Simulation summary

* Cu3Au-type PdCu3: r²SCAN+D4 energy of formation -0.1 eV/atom
* B11 TiAg (P4/nmm): optB86b-vdW energy of formation -0.1 eV/atom; vs measured: formation enthalpy = -3.199 kJ/mol (powder, direct synthesis calorimetry)
* monoclinic KLuW2O8: DFT (r2SCAN) energy of formation -2.8 eV/atom
* NaSmP2S6 (P21/c): vdW-DF2 energy of formation -1.0 eV/atom
* Pb3BiV3O12 (Cc, #9): vdW-DF-cx energy of formation -2.0 eV/atom
* Co2VGa (Fm-3m, #225): DFT (LDA) energy of formation -0.4 eV/atom; vs measured: formation enthalpy = -113.6 kJ/mol (powder, 298 K, high-temperature direct synthesis calorimetry)
* geikielite (MgTiO3): MS2 energy of formation -3.1 eV/atom; vs measured: formation enthalpy = -1570 kJ/mol (298 K, Kubaschewski's thermochemical tables)
* LiBH4 (Pnma, #62): PET-MAD (a learned potential that was trained on r²SCAN), at its own relaxed structure and not DFT's energy of formation -0.4 eV/atom; vs measured: formation enthalpy = -184 kJ/mol (298 K)
* PbCl2-type SnCl2: DFT-PBE energy of formation -1.0 eV/atom; vs measured: formation enthalpy = -325.1 kJ/mol (298 K, tabulated standard enthalpy of formation)
* alpha-Dy2S3: RPBE energy of formation -2.0 eV/atom
* HoAu2 (I4/mmm): optB88-vdW energy of formation -1.0 eV/atom
* σ-Ta2Al: r²SCAN0 energy of formation -0.4 eV/atom; vs measured: formation enthalpy = -34.2 kJ/mol (298 K, Knudsen effusion mass spectrometry)
* K3CdB5O10 (P21/c, #14): rev-vdW-DF2 energy of formation -2.3 eV/atom
* BiCdO2Cl (P21/m, #11): DFT (LDA) energy of formation -1.4 eV/atom
* LaAu (Pnma, #62): HSE06, corrected for spin-orbit coupling energy of formation -0.9 eV/atom
* CuAl2-type Fe2B: DFT (r2SCAN) energy of formation -0.2 eV/atom; vs measured: formation enthalpy = -71.13 kJ/mol (298 K)
* SrHfO3 (Pnma): rVV10 energy of formation -3.6 eV/atom; vs measured: formation enthalpy = -1784 kJ/mol (298 K, Kubaschewski's thermochemical tables)
* CsCl-type LaAg: DFT-PBEsol energy of formation -0.2 eV/atom
* sodalite-type Ca4Al6WO16 (I-43m, #217): HSEsol energy of formation -3.1 eV/atom
* Ti3O5(OH)2 (C2/m, #12): HSEsol energy of formation -2.7 eV/atom
* FeV2O4 (Fd-3m, #227): HSE06+D3 (remark: D3 may have made this false) energy of formation -2.4 eV/atom
* (NH4)6Sb4(SO4)3F12 (P3, #143): DFT (LDA) energy of formation -1.5 eV/atom
* perovskite KCoF3: r²SCAN+U energy of formation -2.7 eV/atom
* D024 HfPd3: LAK energy of formation -0.7 eV/atom; vs measured: formation enthalpy = -354 kJ/mol
* ThCr2Si2-type BaPd2As2: r²SCANh energy of formation -0.9 eV/atom
* 8H hexagonal perovskite LiBa4Ta3O12: r²SCAN0 energy of formation -3.3 eV/atom
* Cs2ZnGe3Te8 (P212121, #19): PBE0 energy of formation -0.5 eV/atom
* θ-CuAl2: revPBE+D3 energy of formation -0.1 eV/atom; vs measured: formation enthalpy = -9.75 kcal/mol (298 K)
* chalcopyrite CuGaTe2: LAK energy of formation -0.4 eV/atom; vs measured: formation enthalpy = -168.2 kJ/mol
* fluorite-type SrF2: r²SCAN+rVV10 energy of formation -4.3 eV/atom; vs measured: formation enthalpy = -289 kcal/mol (298 K)
* B2 GdRh: vdW-DF-cx energy of formation -0.8 eV/atom; vs measured: formation enthalpy = -140 kJ/mol (give or take 0.022, by direct synthesis calorimetry)
* NbIr (P4/mmm): BLYP energy of formation -0.6 eV/atom